Calculated properties

Formula  Space group  System  Theory  Remark  Result  lab value
ScGa₂BP₄  Pm  under 8 GPa  DFT (PBE)  -  atomic volume 17.8 Å3/atom  -
α-tungsten  -  -  RPBE  -  D(E) averaged from about 0.2 eV below to about 0.2 eV above E_F 0.448 states/eV per atom; ⟨v_F⟩ 8.014 10⁵ m/s  -
MoSSe  P6̄m2  +1% (0001) biaxial strain  DFT-LDA  without LO-TO splitting  highest-frequency Γ mode without LO–TO splitting 458 cm^-1  MoSSe (Janus 2H-type monolayer, P3m1): highest zone-centre phonon = 441 cm⁻¹ (monolayer, 298 K, Raman)
GeSi₇C₈  P3m1  -  PET-OMat-S (machine-learned potential)  -  E_f -0.18 eV per atom  -
ScB₅P₆  Amm2  -  PBE+D3(BJ)  -  D(E) averaged from about 0.4 eV below to about 0.4 eV above E_F 0.234 states/eV per atom  -
W₃MoO₁₂  I4mm  uniaxial [001] strain of +1.6%  rev-vdW-DF2  -  electron band mass 0.25 mₑ  -
MnFePtNi₅  P4/mmm  -  MACE-MPA-0 (machine-learned potential)  -  Hill shear modulus 95.47 GPa; polycrystalline Young's modulus (Hill) 246.8 GPa; elastic tensor component C11 289.6 GPa; elastic tensor component C12 153.3 GPa; elastic tensor component C13 158.0 GPa; elastic tensor component C33 269.1 GPa  -
8H-ZnS  P63mc  -  PBE0@PBE  -  theoretical band gap E_g 4.18 eV  band gap = 3.83 eV (8H)
CoNi₂Cu₂  R3m  under 10 GPa  DFT-LDA  -  D(E) averaged from about 0.2 eV below to about 0.2 eV above E_F 0.931 states/eV per atom; spin polarisation in the vicinity of the Fermi level -49.65 %; max. atomic spin moment m_s 1.432 Bohr magnetons  -
nickel monosilicide (NiSi)  Pmmn  uniaxial [010] strain of +2.4%, laterally clamped  PET-OMat-S (machine-learned potential)  -  softest optical mode frequency at q = 0 (negative if unstable) 173.9 cm^-1  -
Cs₅Cl₃Br₂  Cmmm  uniaxial [010] strain of -1%  DFT (PBEsol)  -  hole conductivity effective mass (directional harmonic mean) 1.237 mₑ; elastic strain energy 0.318 meV atom⁻¹; uniaxial tensile stress (negative in compression) -0.248 GPa  -
BAl₃P₂As₂  Pmm2  -  MS2  -  hole conductivity effective mass (directional harmonic mean) 0.332 mₑ  -
Sr₂NbRuO₆  P4/mcc  -  SevenNet-0 (machine-learned potential)  -  E_f -2.38 eV per atom  -
GaAlP₂  P4̄m2  +1.2% (110) biaxial strain  PW91  -  atomic volume 21.1 Å3/atom  -
cinnabar-type cadmium telluride  -  -  r2SCAN0  doubtful: the step to a band edge, which was taken from another method's bands, may not hold here  theoretical band gap E_g 1.75 eV  CdTe (F-43m): band gap = 1.56 eV (bulk)
TaNbP₂  Pmm2  +1.8% shear deformation between [001] and [010]  DFT (PBEsol)  -  theoretical band gap E_g 0.00 eV  -
zinc-blende indium(III) antimonide  -  -  DFT (r2SCAN)  -  Hill shear modulus 22.41 GPa; polycrystalline Young's modulus (Hill) 57.36 GPa; elastic tensor component C11 63.37 GPa; elastic tensor component C12 33.41 GPa; elastic tensor component C44 29.36 GPa; Poisson's ratio (Voigt–Reuss–Hill average) 0.280  shear modulus = 23 GPa (isotropic average), Young's modulus = 61.9 GPa (zincblende, isotropic polycrystal average), C11 = 67.2 GPa (single crystal, 298 K, adiabatic), C12 = 36.7 GPa (zincblende, 298 K), C44 = 30.2 GPa (single crystal, 300 K), Poisson's ratio = 0.298 (isotropic average of measured elastic constants)
ZrSSe  P3m1  -  PET-OMAD-S+D3(BJ) (machine-learned potential)  -  elastic tensor component C44 21.91 GPa  -
V₅B₄C₂  Cmmm  -  DFT (PBE)  -  E_f -0.55 eV per atom  -
InGaAlN3  Cc  -  PET-OMAD-S (machine-learned potential)  -  Hill shear modulus 85.69 GPa; polycrystalline Young's modulus (Hill) 219.6 GPa  -
RuTaO₄  Cmmm  under 15 GPa  DFT (PBEsol)  -  atomic volume 10.5 Å3/atom  -
SrHfCO  P3m1  -  MACE-MPA-0 (machine-learned potential)  -  atomic volume 18.4 Å3/atom  -
AgGaSeTe  P3m1  -0.8% uniaxial strain along [0001]  PBE+D3(BJ)  -  D(E) averaged from about 0.2 eV below to about 0.2 eV above E_F 0.354 states/eV per atom; ⟨v_F⟩ 6.294 10⁵ m/s  -
SnGe  F-43m  -  MACE-MPA-0 (machine-learned potential)  -  energy relative to the I4̄m2 phase -129.6 meV atom⁻¹  -